Relaxed structures from a DFT study of interstitial P in Bi2Se3 (R-3m)

They can include metastable forms and reference structures, such as a clean host or a free molecule. Learned potentials proposed many of the starting structures, and made any amorphous part.

A periodic cell (20 Bi, 1 P and 30 Se atoms, charge -1), relaxed in r2SCAN+rVV10 with forces of up to 0.19 eV/Å left:
51
Lattice="-10.3616 3.5894 0 -4.1447 -4.7858 -9.76 -6.217 -5.9823 9.76" pbc="T T T"
Bi -12.546 -2.312 -7.835
Bi -8.305 -2.33 -7.839
Se -10.427 -3.43 -6.337
Se -6.138 -3.426 -6.271
Se -12.436 0.052 -6.255
Se -14.462 -3.498 -6.236
P -8.669 -6.008 -6.001
Se -12.397 -4.782 -3.486
Se -14.526 -1.178 -3.481
Se -10.347 -1.197 -3.459
Se -6.28 -1.163 -3.466
Se -16.519 -4.761 -3.289
Se -8.229 -4.685 -3.328
Bi -4.149 -2.337 -1.953
Bi -18.711 -5.955 -1.852
Bi -14.456 -6.006 -1.896
Bi -10.372 -5.935 -1.908
Bi -12.436 -2.339 -1.935
Bi -10.413 1.237 -1.931
Bi -6.169 -5.919 -1.81
Bi -8.288 -2.308 -1.82
Se -4.153 0.063 -0.053
Se -16.548 -7.161 -0.008
Se -12.388 -7.215 -0.013
Se -8.25 -7.112 0.018
Se -14.467 -3.7 -0.043
Se -10.384 -3.542 0.028
Se -12.5 0.033 -0.039
Se -8.462 0.16 -0.048
Se -6.181 -3.52 0.083
Bi -14.499 -1.394 1.838
Bi -10.331 -8.338 1.904
Bi -16.601 -4.791 1.926
Bi -12.387 -4.847 1.906
Bi -8.292 -4.726 1.931
Bi -6.355 -1.077 1.886
Bi -10.41 -1.082 1.952
Bi -2.384 -1.093 2.133
Se -12.414 -2.517 3.444
Se -10.339 -5.965 3.48
Se -6.246 -5.987 3.468
Se -14.506 -5.942 3.485
Se -8.342 -2.313 3.486
Se -3.517 -3.269 3.832
Se -8.369 -7.139 6.232
Se -10.417 -3.597 6.237
Se -14.557 -3.516 6.28
Se -6.19 -3.546 6.28
Bi -8.317 -4.768 7.805
Bi -12.474 -4.73 7.8
Se -6.32 -5.952 9.738

A periodic cell (20 Bi, 1 P and 30 Se atoms, charge -1), relaxed in r2SCAN+rVV10:
51
Lattice="-10.3616 3.5894 0 -4.1447 -4.7858 -9.76 -6.217 -5.9823 9.76" pbc="T T T"
Se -14.449 -1.211 -9.679
Bi -8.285 -2.379 -7.891
Bi -12.389 -2.311 -7.849
Se -10.319 -3.578 -6.309
Se -14.455 -3.508 -6.28
Se -6.208 -3.531 -6.293
Se -12.437 0.036 -6.289
Se -8.298 -4.77 -3.558
Se -6.182 -1.111 -3.597
Se -16.568 -4.838 -3.517
Se -12.414 -4.714 -3.492
Se -14.511 -1.203 -3.512
Se -10.493 -1.127 -3.502
Bi -8.315 -2.351 -2.05
Bi -6.204 -5.977 -1.982
Bi -4.163 -2.326 -2.02
Bi -18.643 -5.954 -1.934
Bi -14.441 -5.941 -1.917
Bi -10.323 -5.895 -1.942
Bi -12.442 -2.348 -1.898
Bi -10.453 1.216 -1.861
Se -6.337 -3.479 -0.203
Se -8.103 0.117 -0.174
Se -10.271 -3.519 -0.089
Se -4.136 -0.004 -0.066
Se -16.541 -7.14 -0.029
Se -12.395 -7.069 0.027
Se -8.3 -7.145 -0.031
Se -14.582 -3.565 -0.02
Se -12.507 0.062 -0.005
Bi -14.666 -1.023 1.75
Bi -10.115 -0.987 1.77
Bi -10.334 -8.345 1.917
Bi -16.574 -4.753 1.891
Bi -8.265 -4.759 1.879
Bi -2.051 -1.164 1.935
Bi -6.183 -1.132 1.871
Bi -12.427 -4.731 2.143
P -12.375 -2.013 2.594
Se -6.185 -5.936 3.445
Se -8.286 -2.327 3.441
Se -14.659 -6.075 3.459
Se -10.192 -5.996 3.474
Se -4.166 -2.326 3.465
Se -12.553 -3.175 4.436
Se -8.247 -7.096 6.282
Se -10.106 -3.562 6.339
Se -6.174 -3.557 6.275
Se -14.683 -3.617 6.381
Bi -12.391 -4.759 7.777
Bi -8.186 -4.716 7.892

A periodic cell (20 Bi, 1 P and 30 Se atoms, charge -1), relaxed in r2SCAN+rVV10:
51
Lattice="-10.3616 3.5894 0 -4.1447 -4.7858 -9.76 -6.217 -5.9823 9.76" pbc="T T T"
Bi -12.49 -2.428 -7.867
Bi -8.281 -2.422 -7.834
Se -12.705 -0.029 -6.358
Se -14.497 -3.652 -6.295
Se -6.244 -3.614 -6.302
Se -10.37 -3.531 -6.27
Se -10.255 -0.531 -4.449
Se -12.454 -4.855 -3.498
Se -16.611 -4.779 -3.467
Se -8.271 -4.838 -3.468
Se -14.483 -1.26 -3.437
Se -6.249 -1.259 -3.441
P -10.425 -1.512 -2.502
Bi -10.354 1.235 -2.344
Bi -10.367 -6.022 -1.957
Bi -14.549 -6.058 -1.929
Bi -18.633 -5.995 -1.888
Bi -6.24 -6.037 -1.89
Bi -4.169 -2.425 -1.88
Bi -12.68 -2.629 -1.773
Bi -8.126 -2.566 -1.729
Se -12.498 -7.158 -0.097
Se -10.375 3.479 -0.066
Se -16.592 -7.216 -0.014
Se -8.286 -7.182 0.04
Se -10.277 -3.665 0.016
Se -8.181 -0.03 0.016
Se -4.118 -0.031 0.008
Se -12.528 -0.082 0.097
Se -14.714 -3.701 0.174
Se -6.081 -3.703 0.202
Bi -10.455 -8.454 1.829
Bi -12.347 -4.787 1.856
Bi -2.092 -1.294 1.916
Bi -10.335 -1.237 1.877
Bi -8.26 -4.862 2.032
Bi -16.61 -4.806 1.978
Bi -14.45 -1.22 2.026
Bi -6.226 -1.197 1.965
Se -14.322 -5.96 3.373
Se -10.415 -6.066 3.452
Se -12.273 -2.446 3.487
Se -8.274 -2.388 3.502
Se -4.1 -2.403 3.54
Se -6.245 -6.084 3.591
Se -8.507 -7.141 6.229
Se -14.284 -3.477 6.223
Se -10.343 -3.623 6.287
Se -6.208 -3.643 6.277
Bi -8.3 -4.804 7.837
Bi -12.431 -4.83 7.859

A periodic cell (38 Bi and 57 Se atoms), relaxed in r2SCAN+rVV10:
95
Lattice="-4.1447 9.5717 -9.76 -14.5063 3.5894 0 -4.1447 11.9646 9.76" pbc="T T T"
Bi -16.591 11.962 -7.855
Bi -12.451 11.962 -7.85
Bi -8.306 11.96 -7.851
Se -4.147 7.188 -6.304
Se -14.513 10.772 -6.305
Se -10.371 10.772 -6.304
Se -6.226 10.765 -6.303
Se -16.589 14.354 -6.305
Se -12.445 14.357 -6.306
Se -8.303 14.351 -6.303
Se -10.36 6.005 -3.471
Se -6.213 6.004 -3.471
Se -16.577 9.591 -3.467
Se -12.433 9.587 -3.464
Se -8.286 9.588 -3.459
Se -4.14 9.584 -3.461
Se -14.504 13.17 -3.459
Se -10.357 13.165 -3.454
Se -6.215 13.161 -3.455
Se -16.571 16.754 -3.456
Se -12.428 16.752 -3.458
Se -8.281 16.755 -3.465
Bi -12.426 4.81 -1.926
Bi -8.28 4.809 -1.929
Bi -4.137 4.801 -1.925
Bi -14.5 8.393 -1.921
Bi -10.352 8.393 -1.92
Bi -6.207 8.391 -1.917
Bi -16.57 11.976 -1.913
Bi -12.427 11.976 -1.918
Bi -8.281 11.975 -1.906
Bi -18.635 15.567 -1.919
Bi -14.491 15.559 -1.912
Bi -10.344 15.563 -1.915
Bi -6.197 15.564 -1.926
Bi -16.565 19.156 -1.923
Bi -12.417 19.153 -1.925
Bi -8.271 19.154 -1.928
Se -10.365 3.594 -0.019
Se -6.22 3.597 -0.013
Se -2.078 3.597 -0.009
Se -12.437 7.184 -0.006
Se -8.293 7.185 -0.004
Se -4.146 7.186 -0.001
Se -14.506 10.773 0.006
Se -10.359 10.777 0.005
Se -6.216 10.771 0.011
Se -16.573 14.361 0.009
Se -12.428 14.364 0.007
Se -8.286 14.361 0.01
Se -14.498 17.948 0.003
Se -18.644 17.951 0
Se -10.356 17.951 -0.005
Se -20.717 21.543 -0.008
Se -16.575 21.542 -0.012
Se -12.434 21.542 -0.013
Bi -14.52 5.976 1.909
Bi -10.379 5.985 1.917
Bi -6.233 5.976 1.915
Bi -16.592 9.566 1.918
Bi -12.445 9.57 1.926
Bi -8.29 9.574 1.916
Bi -4.151 9.568 1.927
Bi -14.515 13.159 1.927
Bi -10.361 13.165 1.923
Bi -6.214 13.16 1.923
Bi -16.581 16.747 1.919
Bi -12.438 16.753 1.922
Bi -8.292 16.755 1.915
Bi -18.657 20.339 1.912
Bi -14.516 20.339 1.912
Bi -10.374 20.341 1.911
Se -14.511 8.368 3.458
Se -10.361 8.37 3.461
Se -6.218 8.369 3.464
Se -16.582 11.959 3.467
Se -12.433 11.963 3.462
Se -8.281 11.967 3.462
Se -18.644 15.554 3.469
Se -14.504 15.559 3.468
Se -10.351 15.563 3.465
Se -6.212 15.561 3.461
Se -16.579 19.149 3.459
Se -12.432 19.154 3.461
Se -14.504 10.779 6.296
Se -10.358 10.773 6.291
Se -6.209 10.775 6.29
Se -16.571 14.375 6.287
Se -12.431 14.375 6.285
Se -8.289 14.373 6.283
Se -18.651 17.969 6.289
Bi -14.493 13.192 7.838
Bi -10.351 13.175 7.829
Bi -6.211 13.178 7.829
Se -18.649 15.564 9.746

A periodic cell (38 Bi, 1 P and 57 Se atoms, charge +1), relaxed in r2SCAN+rVV10:
96
Lattice="-4.1447 9.5717 -9.76 -14.5063 3.5894 0 -4.1447 11.9646 9.76" pbc="T T T"
Bi -8.323 11.942 -7.858
Bi -16.572 11.922 -7.832
Bi -12.431 11.936 -7.827
Se -4.135 7.185 -6.271
Se -6.249 10.703 -6.32
Se -14.505 10.754 -6.272
Se -10.381 10.756 -6.272
Se -16.595 14.349 -6.299
Se -12.477 14.328 -6.286
Se -8.386 14.356 -6.323
Se -10.375 6.022 -3.494
Se -6.209 6.006 -3.53
Se -16.578 9.573 -3.49
Se -12.458 9.576 -3.48
Se -8.337 9.584 -3.488
Se -4.14 9.572 -3.482
Se -14.496 13.125 -3.475
Se -10.366 13.122 -3.469
Se -12.431 16.701 -3.487
Se -8.262 16.717 -3.513
Se -16.499 16.631 -3.37
Se -6.253 13.052 -3.348
Bi -8.259 4.843 -1.962
Bi -4.151 4.778 -1.959
Bi -6.24 8.388 -1.968
Bi -10.36 15.538 -1.952
Bi -8.257 19.094 -1.974
Bi -12.454 4.862 -1.939
Bi -14.516 8.391 -1.906
Bi -10.381 8.386 -1.919
Bi -16.576 11.942 -1.923
Bi -12.432 11.94 -1.915
Bi -14.455 15.464 -1.871
Bi -6.232 15.465 -1.918
Bi -12.395 19.112 -1.949
Bi -8.35 11.909 -1.841
Bi -18.629 15.486 -1.844
Bi -16.485 19.08 -1.85
Se -10.355 3.516 -0.1
Se -8.173 14.405 -0.057
Se -6.235 3.574 -0.03
Se -2.106 3.577 -0.018
Se -12.465 7.194 0.036
Se -8.325 7.194 -0.023
Se -4.219 7.202 -0.04
Se -6.209 10.741 0.041
Se -12.352 14.336 0.048
Se -18.622 17.939 0.006
Se -14.475 17.927 0.018
Se -10.332 17.917 -0.022
Se -20.684 21.546 -0.028
Se -16.574 21.515 -0.039
Se -12.439 21.519 -0.027
Se -8.292 21.528 0.001
Se -14.519 10.765 0.054
Se -10.376 10.77 0.071
Se -16.549 14.32 0.067
Bi -14.519 5.837 1.819
Bi -16.734 9.617 1.82
Bi -10.393 6.033 1.934
Bi -6.29 5.962 1.916
Bi -8.253 9.579 1.939
Bi -14.507 13.194 1.933
Bi -10.27 13.231 1.91
Bi -8.243 16.785 1.921
Bi -18.641 20.326 1.922
Bi -14.518 20.329 1.927
Bi -10.394 20.297 1.917
Bi -4.153 9.559 1.975
Bi -6.177 13.152 1.971
Bi -12.396 16.74 1.951
Bi -16.564 16.75 1.963
Bi -12.405 9.767 2.119
Se -10.31 8.349 3.499
Se -6.223 8.339 3.507
Se -16.558 11.945 3.485
Se -8.239 11.957 3.509
Se -12.272 12.161 3.509
Se -18.63 15.546 3.525
Se -14.485 15.57 3.508
Se -10.295 15.594 3.497
Se -6.194 15.563 3.496
Se -16.577 19.149 3.499
Se -12.444 19.14 3.494
Se -15.272 8.036 3.675
P -13.516 9.096 4.537
Se -14.382 10.627 6.084
Se -8.284 14.349 6.247
Se -10.332 10.724 6.276
Se -6.193 10.746 6.255
Se -16.568 14.403 6.265
Se -12.414 14.413 6.251
Se -18.662 17.983 6.263
Bi -10.358 13.147 7.813
Bi -6.226 13.155 7.796
Bi -14.486 13.318 7.819

A periodic cell (38 Bi, 1 P and 57 Se atoms, charge +1), relaxed in r2SCAN+rVV10:
96
Lattice="-4.1447 9.5717 -9.76 -14.5063 3.5894 0 -4.1447 11.9646 9.76" pbc="T T T"
Bi -16.579 12 -7.831
Bi -12.434 11.998 -7.824
Bi -8.265 11.96 -7.775
Se -4.139 7.23 -6.277
Se -14.515 10.816 -6.273
Se -10.365 10.776 -6.263
Se -6.166 10.762 -6.255
Se -16.55 14.361 -6.263
Se -12.432 14.363 -6.253
Se -8.294 14.341 -6.211
Se -9.58 6.334 -3.65
Se -16.531 9.613 -3.454
Se -4.119 9.591 -3.468
Se -14.505 13.184 -3.471
Se -10.368 13.16 -3.469
Se -6.204 13.174 -3.479
Se -8.355 16.721 -3.484
Se -16.579 16.753 -3.483
Se -12.454 16.75 -3.482
Se -6.112 5.997 -3.415
Se -12.413 9.585 -3.442
Se -8.255 9.645 -3.419
Bi -12.473 19.162 -1.959
Bi -4.066 4.817 -1.898
Bi -14.47 8.332 -1.916
Bi -6.178 8.41 -1.881
Bi -16.576 12.004 -1.913
Bi -12.438 12.017 -1.91
Bi -8.25 12.016 -1.898
Bi -10.404 15.529 -1.906
Bi -18.638 15.574 -1.91
Bi -14.512 15.577 -1.907
Bi -6.254 15.576 -1.937
Bi -8.381 19.086 -1.897
Bi -16.591 19.153 -1.95
Bi -8.127 4.749 -1.798
Bi -10.346 8.527 -1.799
Se -16.609 21.586 -0.057
Se -10.346 3.604 -0.041
Se -2.032 3.584 0.043
Se -12.4 7.176 -0.014
Se -8.251 7.202 0.04
Se -10.357 10.789 0.02
Se -6.208 10.797 0.046
Se -12.471 14.356 0.042
Se -8.317 14.399 0.036
Se -18.682 17.978 -0.005
Se -14.534 17.965 0.007
Se -20.805 21.571 -0.039
Se -12.44 21.573 -0.027
Se -6.135 3.574 0.06
Se -4.122 7.204 0.052
Se -14.511 10.854 0.123
Se -16.581 14.39 0.057
Se -10.478 17.91 0.069
Bi -14.485 5.979 1.937
Bi -10.348 5.974 1.923
Bi -16.672 16.827 1.864
Bi -12.419 16.852 1.931
Bi -18.701 20.443 1.881
Bi -14.528 20.419 1.856
Bi -10.299 20.406 1.853
Bi -6.208 6 1.977
Bi -16.605 9.521 1.984
Bi -12.412 9.503 1.958
Bi -8.274 9.59 1.983
Bi -4.147 9.599 1.967
Bi -14.522 13.011 1.957
Bi -10.392 13.223 1.991
Bi -6.257 13.204 1.966
Bi -8.29 16.778 1.965
Se -16.66 19.277 3.382
Se -12.4 19.264 3.359
Se -14.49 8.34 3.515
Se -10.347 8.348 3.512
Se -6.218 8.392 3.533
Se -16.596 11.92 3.526
Se -12.44 11.933 3.513
Se -8.312 12 3.524
Se -18.679 15.614 3.501
Se -10.387 15.604 3.527
Se -6.219 15.618 3.5
Se -14.631 15.716 3.7
P -15.484 17.251 5.234
Se -10.382 10.788 6.248
Se -14.526 10.761 6.266
Se -6.268 10.789 6.265
Se -16.742 14.173 6.26
Se -12.45 14.391 6.29
Se -8.281 14.407 6.269
Se -18.704 17.986 6.274
Bi -16.604 16.565 7.642
Bi -14.503 13.14 7.839
Bi -10.351 13.186 7.799
Bi -6.252 13.164 7.839
Se -18.636 15.563 9.703

A periodic cell (38 Bi, 1 P and 57 Se atoms, charge +3), relaxed in r2SCAN+rVV10 with forces of up to 0.15 eV/Å left:
96
Lattice="-4.1447 9.5717 -9.76 -14.5063 3.5894 0 -4.1447 11.9646 9.76" pbc="T T T"
Bi -16.608 11.979 -7.877
Bi -6.152 8.39 -7.838
Bi -12.401 11.958 -7.848
Bi -8.267 12.007 -7.775
Se -14.508 10.711 -6.424
Se -4.127 7.175 -6.307
Se -10.355 10.766 -6.296
Se -6.207 10.751 -6.26
Se -16.563 14.326 -6.281
Se -12.408 14.321 -6.281
Se -8.308 14.376 -6.252
P -14.199 7.949 -4.884
Se -10.296 5.971 -3.453
Se -6.179 5.997 -3.48
Se -4.135 9.535 -3.492
Se -8.283 9.558 -3.456
Se -6.244 13.131 -3.506
Se -14.516 13.182 -3.463
Se -10.37 13.161 -3.462
Se -16.578 16.735 -3.509
Se -12.429 16.742 -3.475
Se -8.312 16.769 -3.506
Se -12.543 9.436 -3.426
Se -16.505 9.574 -3.36
Bi -18.662 15.549 -1.988
Bi -6.233 15.539 -2.007
Bi -16.58 19.131 -1.991
Bi -12.474 19.108 -1.954
Bi -8.308 19.193 -1.992
Bi -8.21 4.795 -1.927
Bi -4.139 4.8 -1.899
Bi -10.305 8.352 -1.897
Bi -6.19 8.369 -1.921
Bi -16.575 11.972 -1.933
Bi -12.437 12.045 -1.906
Bi -8.296 11.953 -1.908
Bi -14.506 15.576 -1.936
Bi -10.328 15.562 -1.925
Bi -12.256 4.758 -1.85
Bi -14.497 8.456 -1.556
Se -10.358 3.6 -0.051
Se -18.652 17.913 -0.083
Se -20.77 21.564 -0.086
Se -16.529 21.554 -0.07
Se -2.092 3.547 0.034
Se -6.179 3.566 -0.005
Se -8.299 7.174 -0.017
Se -4.134 7.154 0.004
Se -10.373 10.759 -0.001
Se -6.206 10.783 0.006
Se -12.443 14.303 -0.048
Se -16.583 14.384 0.04
Se -8.271 14.365 -0.015
Se -10.318 17.934 0.023
Se -14.515 17.976 -0.006
Se -12.426 21.559 -0.012
Se -12.393 7.161 0.065
Se -14.495 10.82 0.068
Bi -18.723 20.4 1.552
Bi -16.647 16.589 1.83
Bi -14.386 20.426 1.835
Bi -6.224 5.963 1.919
Bi -4.186 9.507 1.92
Bi -8.304 9.573 1.906
Bi -6.216 13.119 1.892
Bi -10.355 13.154 1.897
Bi -12.461 16.775 1.899
Bi -8.348 16.758 1.886
Bi -14.494 5.972 1.968
Bi -10.342 5.97 1.975
Bi -16.582 9.577 1.985
Bi -12.407 9.567 1.99
Bi -14.495 13.167 2.01
Se -8.278 11.972 3.446
Se -18.654 15.499 3.443
Se -10.374 15.565 3.432
Se -6.053 15.6 3.397
Se -16.729 19.179 3.421
Se -12.432 19.16 3.418
Se -14.497 8.368 3.499
Se -10.327 8.363 3.498
Se -6.242 8.353 3.462
Se -16.584 11.961 3.498
Se -12.394 11.98 3.499
Se -14.523 15.583 3.458
Se -14.506 10.757 6.23
Se -12.418 14.384 6.231
Se -10.335 10.754 6.252
Se -6.271 10.806 6.282
Se -16.564 14.394 6.275
Se -8.282 14.374 6.265
Se -18.58 18.104 6.332
Bi -14.481 13.153 7.748
Bi -6.327 13.15 7.849
Bi -10.379 13.183 7.757
Se -4.155 11.986 9.732

A periodic cell (20 Bi, 1 P and 30 Se atoms, charge +3), relaxed in r2SCAN+rVV10:
51
Lattice="-10.3616 3.5894 0 -4.1447 -4.7858 -9.76 -6.217 -5.9823 9.76" pbc="T T T"
Bi -8.325 -2.404 -7.913
Bi -12.426 -2.327 -7.836
Se -6.258 -3.559 -6.367
Se -10.388 -3.578 -6.321
Se -12.429 0.053 -6.338
Se -14.551 -3.158 -6.23
Se -12.51 -4.849 -3.561
Se -8.315 -4.815 -3.598
Se -10.4 -1.219 -3.64
Se -6.184 -1.23 -3.588
Se -16.549 -4.787 -3.516
Se -14.542 -1.121 -3.549
Bi -10.353 -6.066 -2.054
Bi -12.509 -2.393 -2.141
Bi -8.309 -2.436 -2.136
Bi -10.425 1.219 -2.123
Bi -18.67 -6.019 -1.968
Bi -6.227 -5.934 -1.961
Bi -4.206 -2.339 -2.024
Bi -14.548 -5.967 -1.836
Se -16.625 -7.214 -0.093
Se -12.431 -7.173 -0.065
Se -8.316 -7.196 -0.133
Se -14.518 -3.565 -0.096
Se -6.28 -3.577 -0.091
Se -4.199 0.03 -0.083
Se -10.392 -3.292 0.072
Se -12.234 -0.173 0.085
Se -8.587 -0.129 0.088
P -10.399 -1.189 0.976
Bi -10.376 -8.366 1.848
Bi -16.587 -4.793 1.847
Bi -12.497 -4.831 1.904
Bi -8.313 -4.825 1.861
Bi -14.599 -1.202 1.88
Bi -6.21 -1.21 1.91
Bi -2.124 -1.115 1.852
Se -14.537 -6.003 3.413
Se -10.393 -5.99 3.418
Se -6.277 -6.001 3.405
Se -4.134 -2.368 3.42
Se -12.812 -2.56 3.54
Se -8.045 -2.585 3.516
Bi -10.441 -1.126 3.94
Se -8.346 -7.147 6.18
Se -14.576 -3.648 6.183
Se -10.43 -3.601 6.228
Se -6.214 -3.591 6.234
Bi -12.45 -4.737 7.698
Bi -8.287 -4.803 7.836
Se -6.23 -5.991 9.625

A periodic cell (38 Bi, 1 P and 57 Se atoms, charge +3), relaxed in r2SCAN+rVV10:
96
Lattice="-4.1447 9.5717 -9.76 -14.5063 3.5894 0 -4.1447 11.9646 9.76" pbc="T T T"
Bi -16.614 12.038 -7.826
Bi -12.418 12.041 -7.807
Bi -8.299 11.961 -7.806
Se -4.149 7.192 -6.295
Se -10.371 10.79 -6.267
Se -6.209 10.769 -6.282
Se -16.6 14.388 -6.316
Se -12.395 14.393 -6.309
Se -8.289 14.372 -6.28
Se -14.516 11.181 -6.177
Se -10.308 5.97 -3.452
Se -6.214 5.999 -3.474
Se -12.472 9.553 -3.46
Se -8.286 9.576 -3.481
Se -4.129 9.636 -3.473
Se -6.227 13.145 -3.518
Se -10.36 13.171 -3.485
Se -16.57 16.735 -3.516
Se -12.43 16.765 -3.465
Se -8.315 16.771 -3.513
Se -16.531 9.557 -3.446
Se -14.504 13.244 -3.447
Bi -6.264 15.536 -2.075
Bi -16.553 19.131 -2.085
Bi -18.65 15.524 -1.989
Bi -8.312 19.181 -1.982
Bi -12.389 4.822 -1.911
Bi -8.267 4.798 -1.907
Bi -4.171 4.806 -1.912
Bi -10.328 8.37 -1.936
Bi -6.221 8.384 -1.926
Bi -16.524 12.002 -1.903
Bi -12.426 12.011 -1.942
Bi -8.304 11.965 -1.921
Bi -14.481 15.589 -1.896
Bi -10.364 15.55 -1.925
Bi -12.438 19.126 -1.895
Bi -14.5 8.385 -1.783
Se -10.367 3.582 -0.041
Se -6.18 3.585 -0.014
Se -2.103 3.58 -0.007
Se -12.409 7.171 0.001
Se -8.285 7.178 -0.042
Se -4.125 7.171 -0.039
Se -14.502 10.791 -0.002
Se -10.358 10.774 -0.017
Se -6.209 10.773 -0.027
Se -16.585 14.348 -0.028
Se -12.425 14.357 -0.022
Se -8.278 14.37 -0.02
Se -14.535 18.014 -0.02
Se -10.369 17.964 -0.027
Se -12.434 21.555 -0.011
Se -16.847 21.404 0.139
Se -18.664 18.259 0.163
Se -20.48 21.38 0.159
P -18.652 20.357 1.043
Bi -14.542 6.007 1.917
Bi -10.358 5.985 1.903
Bi -6.174 6.003 1.905
Bi -8.29 9.545 1.894
Bi -16.591 9.576 1.937
Bi -12.425 9.564 1.934
Bi -4.158 9.567 1.906
Bi -14.51 13.141 1.921
Bi -6.29 13.104 1.939
Bi -10.382 13.153 1.884
Bi -16.56 16.697 1.944
Bi -8.38 16.725 1.949
Bi -12.462 16.772 1.872
Bi -10.347 20.36 1.906
Bi -14.457 20.34 1.962
Se -12.425 11.965 3.45
Se -14.503 15.535 3.442
Se -14.503 8.38 3.467
Se -10.34 8.363 3.454
Se -6.215 8.37 3.457
Se -8.311 11.916 3.459
Se -16.578 11.973 3.46
Se -18.655 15.541 3.46
Se -10.429 15.564 3.451
Se -12.415 19.16 3.454
Se -6.564 15.36 3.598
Se -16.257 18.941 3.59
Bi -18.667 20.359 4.02
Se -14.528 10.776 6.2
Se -10.345 10.775 6.248
Se -16.601 14.4 6.241
Se -12.423 14.367 6.246
Se -6.171 10.753 6.309
Se -8.388 14.3 6.309
Se -18.674 17.996 6.321
Bi -14.518 13.219 7.683
Bi -10.348 13.17 7.814
Bi -6.235 13.177 7.887
Se -4.157 11.984 9.72

A periodic cell (20 Bi, 1 P and 30 Se atoms, charge +2, atomic moments summing to 0.7 μB), relaxed in r2SCAN+rVV10 with forces of up to 0.28 eV/Å left:
51
Lattice="-10.3616 3.5894 0 -4.1447 -4.7858 -9.76 -6.217 -5.9823 9.76" pbc="T T T"
Se -14.467 -1.217 -9.744
Bi -8.285 -2.419 -7.755
Bi -12.342 -2.329 -7.821
Se -14.532 -3.688 -6.239
Se -10.364 -3.577 -6.213
Se -6.188 -3.606 -6.244
Se -12.412 0.037 -6.249
Se -17.119 -4.498 -3.695
Se -8.265 -4.754 -3.455
Se -14.488 -1.194 -3.464
Se -10.362 -1.214 -3.501
Se -6.227 -1.203 -3.494
Se -12.337 -4.813 -3.42
Bi -14.417 -6.048 -1.984
Bi -8.309 -2.362 -1.969
Bi -4.129 -2.369 -1.95
Bi -10.278 -6.009 -1.899
Bi -12.425 -2.392 -1.891
Bi -10.361 1.173 -1.945
Bi -18.741 -6.073 -1.817
Bi -6.172 -5.861 -1.827
Se -8.25 -7.198 0.025
Se -12.496 -7.094 0.005
Se -14.498 -3.594 0.002
Se -10.355 -3.616 0.021
Se -6.186 -3.605 0.038
Se -12.442 0.014 -0.01
Se -8.31 0.053 -0.003
Se -16.577 -7.209 0.057
Se -4.135 -0.007 0.065
Bi -10.279 -1.211 1.748
Bi -12.426 -4.908 1.904
Bi -16.537 -4.758 1.941
Bi -2.134 -1.193 1.935
Bi -14.567 -1.143 1.896
Bi -6.268 -1.129 1.932
Bi -10.322 -8.413 1.975
Bi -8.299 -4.819 1.977
Se -4.228 -2.322 3.427
Se -14.476 -5.975 3.512
Se -10.38 -6.013 3.501
Se -6.192 -5.957 3.51
Se -8.313 -2.383 3.466
Se -12.351 -2.258 3.577
P -11.254 -0.742 5.036
Se -8.284 -7.176 6.253
Se -10.298 -3.702 6.326
Se -14.489 -3.609 6.287
Se -6.24 -3.64 6.326
Bi -12.429 -4.81 7.836
Bi -8.254 -4.869 7.862

A periodic cell (20 Bi, 1 P and 30 Se atoms, charge +2, atomic moments summing to 0.6 μB), relaxed in r2SCAN+rVV10 with forces of up to 0.13 eV/Å left:
51
Lattice="-10.3616 3.5894 0 -4.1447 -4.7858 -9.76 -6.217 -5.9823 9.76" pbc="T T T"
Bi -12.468 -2.476 -7.873
Bi -8.356 -2.336 -7.799
Se -6.087 -3.482 -6.37
Se -12.62 0.06 -6.361
Se -14.503 -3.614 -6.265
Se -10.376 -3.559 -6.251
P -4.172 -2.393 -4.882
Se -16.609 -4.768 -3.531
Se -12.47 -4.762 -3.521
Se -8.267 -4.816 -3.518
Se -10.336 -1.249 -3.533
Se -6.008 -1.267 -3.418
Se -14.521 -0.991 -3.441
Bi -18.67 -5.998 -1.997
Bi -10.398 -5.987 -1.989
Bi -6.249 -5.99 -1.951
Bi -14.546 -5.942 -1.974
Bi -8.301 -2.469 -1.953
Bi -12.363 -2.399 -1.969
Bi -10.286 1.14 -1.966
Bi -4.106 -2.365 -1.566
Se -12.495 -7.15 -0.082
Se -8.229 -7.128 -0.098
Se -10.342 -3.575 -0.106
Se -10.364 3.512 -0.075
Se -16.608 -7.21 -0.016
Se -8.251 0.021 0.005
Se -14.516 -3.602 0.092
Se -6.268 -3.64 0.089
Se -12.366 -0.027 0.081
Se -4.137 0.077 0.068
Bi -10.378 -8.399 1.557
Bi -8.247 -4.777 1.939
Bi -16.564 -4.715 1.947
Bi -2.05 -1.245 1.936
Bi -12.497 -4.783 1.96
Bi -14.464 -1.201 1.984
Bi -10.311 -1.235 1.969
Bi -6.191 -1.18 1.987
Se -10.342 -6.183 3.43
Se -6.237 -5.959 3.51
Se -14.526 -5.932 3.526
Se -12.389 -2.419 3.514
Se -8.251 -2.413 3.524
Se -4.109 -2.363 3.517
Se -14.485 -3.619 6.242
Se -6.245 -3.626 6.234
Se -10.36 -3.564 6.26
Se -8.4 -7.277 6.372
Bi -8.304 -4.744 7.819
Bi -12.391 -4.696 7.869
